DFT results

1. orthorhombic Ag3Sn, (100) facet, 9.5 Å thick: PBEsol work function φ 4.50 eV
2. ordered Si0.5Ge0.5 in Pmma, orthorhombic: PBEsol calculated minimum direct band gap 0.518 eV
3. Mg2Mn3AlSe8 in R-3m, Cu substituting for Mg, 1 in 4: PBEsol energy of substitution 1.49 eV
4. Ti2ZnSi in Pmmm, orthorhombic: MACE-MPA-0 (machine-learned potential) volume per atom 14.8 Å³ per atom
5. TiPdSi2 in Pmn2_1, orthorhombic, (100) facet, 5.9 Å thick: PET-MAD-S 1.6 (machine-learned potential) surface energy per unit area 1.40 J/m^2
6. ordered Hf0.75Zr0.25N in Pmmm, orthorhombic, N-site C (site 1 of 3), 12.5% C doping: r2SCAN unit-cell parameter a 3.211 Å, b-axis length 4.546 Å, lattice parameter c 6.441 Å, average distance from the dopant site to its 6 nearest neighbors 2.251 Å, relative change in volume per atom 1.069 %
7. BeTiNi2 in P4/mmm, tetragonal, neutral Ni antisite on the Ti site, vs. pure elements, 32 atoms/cell: PET-OMat-S (machine-learned potential) formation energy E_f -0.18 eV
8. HfTiO4 in P2/c: SevenNet-l3i5 (machine-learned potential) formation energy -3.29 eV atom⁻¹; vs measured: HfTiO4 (orthorhombic alpha-PbO2 type, disordered, Pbcn): formation enthalpy = -2034 kJ/mol (powder, 298 K, oxide-melt solution calorimetry with tabulated oxide enthalpies)
9. SrPd4Pt in Cmmm: MACE-MPA-0 (machine-learned potential) volume per atom 19.2 Å³ per atom
10. PbCrO4 in Cmmm, orthorhombic: LDA DOS near EF (about ±0.4 eV) 0.384 states/eV per atom, spin polarisation near the Fermi level 89.04 %, maximum site-projected spin moment 1.911 Bohr magnetons
11. YTaMoW3 in R3m: PBEsol crystal density 14.04 g/cm3, mean distance to the closest neighbouring atom 2.824 Å, unit-cell parameter a 5.365 Å, lattice parameter c 13.06 Å, mean bond length at the W site for 6-fold coordination 2.679 Å, mean bond length at the Mo site for 6-fold coordination 2.671 Å
12. In2B3N5 in Imm2, orthorhombic: PBEsol incompressibility 243 GPa